Simulation summary

GW (G0W0 from PBE) predicts that wurtzite InP (P63mc) has a calculated smallest valence-to-conduction band gap at the same k-point of 1.064 eV. When InP (P63mc) is measured, the band gap is 1.42 eV (nanostructure, 300 K, photoluminescence).

LAK gives Ta₃Ge₄Si₂ (C2) (shear strain of +2.25% between the [010] and [001] directions) a density of states within about 0.2 eV of the Fermi energy of 0.347 states/eV per atom.

PBE+U predicts that SnCoCu₂S₄ (Fmm2) ([001] axis strained by +3%, remaining dimensions unchanged) has a maximum local spin moment of 2.431 μB.

LDA gives BN (Fmm2) a volume per atom of 8.7 Å³ per atom. In the lab, BN (F-43m) shows a volume of 5.91 Å³/atom (diffraction).